DFT results

Crystal & Symmetry & Case & Method & Result & experiment \\
\hline
Mo7W & Im-3m & -3% uniaxial strain along [001], other dimensions held & PBEsol & average distance from each atom to its closest neighbor 2.687 Å; smallest first-neighbour distance of molybdenum 2.687 Å; maximum first-shell bond length around molybdenum 2.687 Å & - \\
TiTa2NbO8 & Immm & +3% uniaxial strain along [100], other dimensions held & r2SCAN & average distance from each atom to its closest neighbor 2.033 Å; smallest first-neighbour distance of niobium 2.063 Å; maximum first-shell bond length around niobium 2.069 Å & - \\
RuSi & P213 & on the lattice of CoSi & PBEsol & average distance from each atom to its closest neighbor 2.273 Å; mean bond length between the Ru site and its 13 nearest neighbours 2.508 Å & - \\
In$_{2}$ScSbSe$_{2}$Te$_{4}$ & - & two-dimensional structure, lattice parameters set to Bi$_{2}$ScSbSe$_{2}$Te$_{4}$ values & PBE & average distance from each atom to its closest neighbor 2.870 Å; distance between the outermost atomic planes 6.852 Å; mean distance between the In site and its first-shell neighbors 2.881 Å & - \\
B2 ZrRu & Pm-3m & - & PBE & average distance from each atom to its closest neighbor 2.834 Å; lattice constant a 3.272 Å; mean bond length between the Zr site and its 8 nearest neighbours 2.834 Å & a = 3.253 Å (diffraction) \\
monoclinic Be$_{4}$HfTi$_{3}$Si$_{4}$ & No. 10 & [010], [001] shear strain component = +1.5% & PBEsol & average distance from each atom to its closest neighbor 2.291 Å; smallest first-neighbour distance of silicon 2.096 Å; maximum first-shell bond length around silicon 2.138 Å & - \\
Ti4AlC2Bi & P-6m2 & on the lattice of Ti4AlC2Sb & PBEsol & average distance from each atom to its closest neighbor 2.300 Å; mean bond length between the Bi site and its 12 nearest neighbours 3.030 Å & - \\
WTe2 & - & sheet & PBEsol & average distance from each atom to its closest neighbor 2.708 Å; distance between the outermost atomic planes 3.622 Å; lattice constant a 3.488 Å; mean bond length between the W site and its 6 nearest neighbours 2.708 Å & - \\
orthorhombic Hg$_{3}$SeTe$_{2}$ & No. 44 & lattice parameters set to Cd$_{3}$SeTe$_{2}$ values & PBEsol & average distance from each atom to its closest neighbor 2.703 Å; mean bond length between the Hg site and its 4 nearest neighbours 2.754 Å & - \\
alpha-NiS & P63/mmc & +3.6% biaxial strain in the (0001) plane, other dimensions held & PBE & average distance from each atom to its closest neighbor 2.438 Å; smallest first-neighbour distance of sulfur 2.438 Å; maximum first-shell bond length around sulfur 2.438 Å & - \\
NaGaSeTe & - & sheet, on the lattice of InGaSeTe & PBEsol & average distance from each atom to its closest neighbor 2.735 Å; distance between the outermost atomic planes 5.958 Å; mean bond length between the Na site and its 4 nearest neighbours 2.876 Å & - \\
monoclinic FeZn$_{13}$ & No. 12 & +1.6% equibiaxial strain in (001), other strain components zero & PBEsol & average distance from each atom to its closest neighbor 2.540 Å; smallest first-neighbour distance of zinc 2.493 Å; maximum first-shell bond length around zinc 3.115 Å & - \\
rhombohedral BaNb$_{3}$O$_{6}$ & No. 160 & +1% strain along the [0001] axis, no transverse cell relaxation & PBEsol & average distance from each atom to its closest neighbor 2.119 Å; smallest first-neighbour distance of niobium 2.063 Å; maximum first-shell bond length around niobium 2.202 Å & - \\
orthorhombic ZrO$_{2}$ (zirconium dioxide) & No. 29 & +2.25% strain along the [001] axis, no transverse cell relaxation & PBE & average distance from each atom to its closest neighbor 2.080 Å; smallest first-neighbour distance of zirconium 2.049 Å; maximum first-shell bond length around zirconium 2.343 Å & - \\
VSe$_{2}$ (vanadium diselenide) & - & two-dimensional structure, lattice parameters set to MoSe$_{2}$ values & PBE & average distance from each atom to its closest neighbor 2.501 Å; distance between the outermost atomic planes 3.210 Å; mean bond length between the V site and its 6 nearest neighbours 2.501 Å & - \\
Pb$_{2}$SSe & - & two-dimensional structure, in-plane strain: -1.5%, biaxial & PBEsol & average distance from each atom to its closest neighbor 2.737 Å; distance between the outermost atomic planes 2.797 Å; smallest first-neighbour distance of lead 2.683 Å & - \\